Calculations on monoclinic KLiNb2O6 (space group C2) (+0.8% biaxial strain parallel to (001)) with DFT (PBEsol) yield a volume of 14.0 Å³/atom. With SevenNet-0 (machine-learned potential), we obtain for SrTi2HfO6 (space group R32) (at 6 GPa) a volume of 11.3 Å³/atom. Calculations on 4H-silicon carbide (+2.25% biaxial strain parallel to (0001)) with PET-OMat-S (machine-learned potential) yield a volume of 10.9 Å³/atom. Experiment gives unstrained SiC (R3m) a volume of 10.33 Å³/atom (diffraction). Calculations on SnSi2Ge3 (space group Imm2) (-0.5% uniaxial strain along [001]) with SevenNet-0 (machine-learned potential) yield a volume of 24.0 Å³/atom. With DFT (PBEsol), we obtain for orthorhombic GaAl2N3 (space group Cmc21) a volume of 10.8 Å³/atom. Calculations on trigonal CdZnSSe (space group P3m1) with DFT (r2SCAN) yield a volume of 23.9 Å³/atom. Calculations on rock-salt AgCl (space group Fm-3m) (+1% biaxial strain in the (001) plane) with PBEsol+D3(BJ) yield a volume of 19.9 Å³/atom. When unstrained AgCl (Fm-3m) is measured, the volume is 21.33 Å³/atom (diffraction). Calculations on tetragonal Ba2HfPbO6 (space group P4/mmm) (pressure: 2.5 GPa) with DFT (PBEsol) yield a volume of 14.7 Å³/atom.